Calculated properties

LiAlS2 (P3m1) | LDA | E_f: -1.3 eV/atom
Pt3Si (I4/mcm) | PBEsol | E_f: -0.5 eV/atom; vs experiment: Pt3Si (phase not stated): formation enthalpy -210.9 kJ/mol
Ga3PAs2 (Pmm2) | r2SCAN | lowest zone-centre optic mode frequency (negative when imaginary): 63.04 cm^-1 | mean phonon thermal conductivity κph at a temperature of 300 K: 34.30 W/mK | average lattice thermal conductivity of the isotopically pure crystal at room temperature: 35.01 W/mK
SiWO5 (Amm2) | HSE06 (remark: doubtful: it includes the strain energy of another functional's geometry) | E_f: -2.0 eV/atom
MgSiO3 (C2/m) | PBEsol | mh* (harmonic average over directions): 2.542 m_e | Voigt–Reuss–Hill shear modulus: 84.70 GPa | polycrystalline Young's modulus (Hill): 210.6 GPa | VRH Poisson's ratio: 0.243 | polycrystalline P-wave velocity: 8.662 km s⁻¹; vs experiment: MgSiO3 (Pbca): Poisson's ratio 0.215 (295 K, Voigt-Reuss-Hill average of measured elastic constants); MgSiO3 (bridgmanite (perovskite)): shear modulus 175 GPa (polycrystal, 298 K, Brillouin scattering); MgSiO3 (perovskite, Pnma): longitudinal speed of sound 10.93 km/s (isotropic aggregate value); MgSiO3 (phase not stated): Young's modulus 90 GPa (ceramic)
LaYRu2Co2B4 (C222), under uniaxial strain of +1.5% in the [100] direction, other dimensions fixed | CHGNet 0.3.0 (machine-learned potential) (remark: without LO-TO splitting) | ω_max(Γ): 519 cm^-1
NbTe (P63/mmc) | PET-MAD-S 1.6 (machine-learned potential) (remark: without LO-TO splitting) | ω_max(Γ): 203 cm^-1
AgCu2Br4 (I-4) | LDA (remark: doubtful: it includes the strain energy of another functional's geometry) | E_f: -0.5 eV/atom
ZrIr2Zn (P4/mmm) | PBEsol | bulk modulus B: 225 GPa
Na4GaI2Cl3 (Cm) | r2SCAN | electron effective mass: 0.95 m_e
CsLaSe2 (R-3m) | r2SCAN | mean atomic volume: 36 Å^3/atom
NbAu3 (P63/mmc) | r2SCAN | near-Fermi-level density of states (DOS, window half-width ≈ 0.2 eV): 0.912 states/eV per atom
Si2CSn (Fmm2), under biaxial strain of -3% in the (010) plane | HISS | mean atomic volume: 17 Å^3/atom
InGaY2N4 (R3m), +3.6% [11-20] uniaxial strain | TASK | theoretical minimum direct band gap: 1.549 eV
TiMo3CN3 (P3m1) | SevenNet-l3i5 (machine-learned potential) (remark: without LO-TO splitting) | ω_max(Γ): 532 cm^-1
SrAuZn2Sn (Imm2) | N12 | theoretical energy band gap: 0.0 eV